formula  space group  method  V/N [Å³ per atom]  lab value
SrNiSn4  Cmcm  r²SCAN  24.6  -
NaNbO3 (sodium niobate)  R3m  r2SCAN+rVV10  12.4  NaNbO3 (Pbcm): volume 11.88 Å³/atom (diffraction)
Tc2FeP4  Cm  r²SCAN  13.7  -
Ni(CN)2  Fmm2  r²SCAN  16.3  -
CsInSe2  I-42d  r2SCAN+rVV10  35.1  -
ThHg2  P6/mmm  GGA-PBEsol  24.1  ThHg2 (P63/mmc): volume 24.96 Å³/atom (diffraction)
InSn8  Imma  r2SCAN+rVV10  37.7  -
Cu2AsPS2  C2221  r²SCAN  18.1  -
Ca3GaN3  Cm  r²SCAN  15.2  -
Sr3GaN3  P63/m  r2SCAN+rVV10  18.9  volume 19.25 Å³/atom (235 K, diffraction)
Li2Ca2(CO3)3  R3  r²SCAN  11.3  -
LuI3 (lutetium iodide)  P63/mmc  r2SCAN+D4  48.8  -
YRh2Zn3  Cmmm  r²SCAN  16.4  -
BaAs  Fm-3m  r2SCAN+rVV10  37.5  -
LiPCl6  R-3  r2SCAN+rVV10  20.9  -
Na5Li4Ta3S12  I-42m  HSE  25.0  -